Calculated properties

formula & space group & case & method & remark & result & experiment \\
\hline
SmAlO3 & #62 & - & BLYP & - & bulk modulus B0 171 GPa & bulk modulus 198 GPa (orthorhombic perovskite, Brillouin scattering) \\
A15 Mo3Ga & Pm-3n & - & optB86b-vdW & - & E_f -0.16 eV per atom & formation enthalpy -66.4 kJ/mol, or -0.172 eV/atom (powder, high-temperature direct synthesis calorimetry) \\
pyrochlore Sn2Ta2O7 & - & - & rev-vdW-DF2 & - & E_f -2.37 eV per atom & - \\
cubic perovskite RbCoF3 & - & - & r²SCAN+U & - & E_f -2.68 eV per atom & - \\
half-Heusler TiPtSn & - & - & HSEsol & - & volume per atom 19.1 Å3/atom & volume 19.48 Å³/atom (diffraction) \\
WCl4 & C2/m & - & vdW-DF-cx & - & E_f -1.01 eV per atom & formation enthalpy -443.1 kJ/mol, or -0.9185 eV/atom (298 K) \\
SmCrO3 & #62 & - & revPBE & 4f moments left out & spin magnetic moment of Cr 2.30 μ_B & - \\
Ba2TiO4 & #14 & - & r²SCAN+D4 & - & E_f -3.33 eV per atom & formation enthalpy -2243 kJ/mol \\
Cr2GaC & #194 & - & PET-OMat, Reuss's bound at 300 K, on a structure that the potential relaxed and DFT didn't & - & bulk modulus B0 146 GPa & bulk modulus 188 GPa (MAX phase) \\
Tl4Ta2S11 & #2 & - & GGA-PBE & - & unit-cell parameter a 8.231 Å; lattice parameter b 9.210 Å; unit-cell parameter c 13.499 Å; interaxial angle alpha 72.29 deg; β 89.26 deg; interaxial angle gamma 84.86 deg & - \\
2H-MoSe2 & - & - & HSEsol & - & calculated smallest valence-to-conduction band separation at the same k-point 2.00 eV & smallest direct gap 1.42 eV (bulk) \\
rutile ZnF2 & - & - & BEEF-vdW & - & elastic constant C33 168 GPa; elastic constant C44 31.5 GPa; elastic constant C66 69.1 GPa & C33 192.2 GPa, C44 39.5 GPa, C66 80.7 GPa \\
KNb3O8 & #63 & r2SCAN-optimized structure & HSE & - & calculated E_gap 4.11 eV & optical gap 3.06 eV (solid-state synthesis, photocatalyst powder) \\
C15 PrPt2 & - & - & GGA-PBE & - & volume per atom 20.1 Å3/atom & volume 19.09 Å³/atom (diffraction) \\
NaB3O5 & #14 & - & LAK & - & volume per atom 10.9 Å3/atom & volume 11.12 Å³/atom (diffraction) \\
InBr & #63 & - & HSE & - & volume per atom 34.0 Å3/atom & volume 32.67 Å³/atom (diffraction) \\